Calculated properties

tetragonal B2CS (I-42d, tetragonal) by MACE-MPA-0 (machine-learned potential) => bulk modulus 202 GPa
tetragonal tungsten phosphide (WP) (I41md, tetragonal) by HSE06 => volume 14.3 Å³/atom; vs expt.: WP (Pnma): volume 14.39 Å³/atom (diffraction)
monoclinic Ca2In3GaTe8 (Pm, monoclinic) by GGA-PBEsol => volume 32.3 Å³/atom
xenotime-type gadolinium arsenate, under +3.38% shear between [110] and [001] by PET-OMat-S (machine-learned potential) => energy relative to the unstrained cell 2.597 meV/atom, shear stress 1.749 GPa
monoclinic NaSr2LaTe4 (P2/m, monoclinic) by HSE06 => mean distance from the Te site to its 6 nearest neighbours 3.299 Å
L10 AuCu (P4/mmm), -2.4% uniaxial strain along [001] by r²SCAN (remark: doubtful) => mean Fermi velocity 10.04 10⁵ m/s
tetragonal Ba2CaSbBr2Cl (P4/mmm, tetragonal) by rev-vdW-DF2 => bulk modulus 26 GPa
tetragonal LaCuAl2Ga (I4mm, tetragonal) by MACE-MPA-0 (machine-learned potential) => bulk modulus 76 GPa
orthorhombic CuC4N3 (Ima2, orthorhombic) by PET-OMat-S+D3(BJ) (machine-learned potential) (remark: without LO-TO splitting) => top optical phonon 2286 cm-1
trigonal RbRhS2 (P-3m1, trigonal) by RPA@r²SCAN => energy of formation -0.93 eV/atom
tetragonal LiCuGa2Se4 (I-42m, tetragonal) by GGA-PBEsol => lowest optical phonon at the zone centre (negative if imaginary) 66.20 cm⁻¹
orthorhombic GePtS2Se2 (Imm2, orthorhombic), in the unit cell of SnPtS2Se2 by GW (G₀W₀@r²SCAN) => calculated smallest direct gap 1.151 eV
tetragonal Pb4CdSe5 (I4/m, tetragonal) by GFN1-xTB (tight binding) => highest zone-centre vibration of the computed cell 171.2 cm⁻¹
cubic BaSrAuAs (F-43m, cubic) by LDA => energy of formation -0.96 eV/atom
monoclinic SrPb5Te6 (C2/m, monoclinic) by r²SCAN+rVV10 => calculated smallest direct gap 1.364 eV
tetragonal KAlSe2 (I4/mcm, tetragonal) by LDA => energy of formation -1.14 eV/atom